Simulation summary

cubic CsPbBr$_3$ (Pm-3m), +1.5% biaxial strain in the (001) plane, other dimensions held
functional: DFT (PBE)
remark: doubtful
E(ε) − E(0): 2.685 meV per atom

BaSnO$_2$S (P4/mmm), at 3 GPa
functional: PET-OMAD-S (machine-learned potential)
volume: 17.2 Å^3/atom

AlInGa2O6 (P-3m1), +1.5% biaxial strain in the (10-10) plane
functional: DFT (PBE)
remark: doubtful
hole eff. mass (directional harmonic avg.): 1.585 m_e

lead bismuth telluride (PbBi$_2$Te$_4$), two-dimensional (2D) nanosheet
functional: LAK
formation energy: -0.24 eV atom⁻¹

NaCl-type HfC
functional: optB88-vdW
remark: without LO-TO splitting
ω$_{max}$(Γ): 408 1/cm

lithium gold lead nitride (LiAuPbN$_2$) (P-4m2), on the lattice of LiAgPbN2
functional: DFT (PBE)
theoretical energy band gap: 0.00 eV

NbV2WSi8 (Pmmm), at 2 GPa
functional: DFT (PBE)
a-axis lattice constant: 3.184 angstrom
b-axis length: 6.389 angstrom
cell parameter along the c axis: 7.907 angstrom
density: 6.229 g/cm³
mean nearest-neighbor separation: 2.564 angstrom
min. Si–1NN distance: 2.501 angstrom

ordered Al$_{0.5}$InGa$_{0.5}$O$_3$ (R3)
functional: DFT (PBE)
theoretical energy band gap: 1.72 eV

ordered Na$_{0.5}$Li$_{0.5}$LaSn$_2$O$_6$ (Pm)
functional: MACE-MPA-0 (machine-learned potential)
lowest optical phonon frequency at Γ (imaginary shown as negative): 95.74 1/cm

hafnium vanadium oxide (Hf$_3$VO$_8$) (Pmmm)
functional: DFT (PBEsol)
a-axis lattice constant: 3.504 angstrom
b-axis length: 4.945 angstrom
cell parameter along the c axis: 7.000 angstrom
density: 9.782 g/cm³
mean nearest-neighbor separation: 2.113 angstrom

C$_3$Si (P-4m2), -1% biaxial strain in the (001) plane
functional: RPBE
theoretical energy band gap: 1.21 eV

β1-PdZn, +1.6% uniaxial strain along [001]
functional: DFT (r2SCAN)
remark: doubtful
lowest optical phonon frequency at Γ (imaginary shown as negative): 153.3 1/cm

scandium aluminum carbide (ScAl$_3$C$_3$) (P6$_3$/mmc), -0.5% uniaxial strain along [0001]
functional: DFT (PBEsol)
lowest optical phonon frequency at Γ (imaginary shown as negative): 67.15 1/cm

ordered In$_{0.2}$Ga$_{0.4}$Al$_{0.4}$As (Cm)
functional: DFT (PBE)
volume: 24.8 Å^3/atom

spinel CdCr2S4 (Fd-3m), on the lattice of MnCr2S4
functional: DFT (PBE)
mean nearest-neighbor separation: 2.396 angstrom
average of the 4 shortest interatomic distances from the Cd site: 2.461 angstrom

ordered Sn$_{0.5}$Si$_{0.5}$TiO$_4$ (Cmm2)
functional: DFT (PBEsol)
hole eff. mass (directional harmonic avg.): 1.723 m_e

cesium lead tin iodide (Cs$_2$PbSnI$_6$) (P4/m)
functional: SevenNet-l3i5 (machine-learned potential)
bulk elastic modulus: 12 GPa

PbAl2SnO6 (Fm-3m)
functional: DFT-LDA
density of states within about 0.2 eV of the Fermi energy: 0.542 states/eV per atom

ordered GeS$_{0.375}$Se$_{0.25}$Te$_{0.375}$ (C2/m)
functional: DFT (r2SCAN)
min. Te–1NN distance: 2.819 angstrom
longest center-to-vertex distance in the Te coordination polyhedron: 3.136 angstrom

HfSSe (P3m1), +0.75% uniaxial strain along [1-100]
functional: PET-OMAD-S+D3(BJ) (machine-learned potential)
remark: without LO-TO splitting
ω$_{max}$(Γ): 306 1/cm

Sb4Se3S3 (Pmn21)
functional: PBE0@PBE
theoretical E$_g$^dir: 2.009 eV
experiment: Sb4Se3S3 (alloy, Pnma): band gap 1.33 eV (nanostructure, optical absorption)

In$_2$B$_2$PSb$_3$ (P3m1)
functional: PET-OMAD-S (machine-learned potential)
elastic stiffness constant C$_{44}$: 26.61 GPa

RhCo4 (I4/mmm)
functional: DFT (PBE)
magnetic moment per atom: 1.43 μB/atom

skutterudite CeRu4P12
functional: DFT-LDA
volume: 14.9 Å^3/atom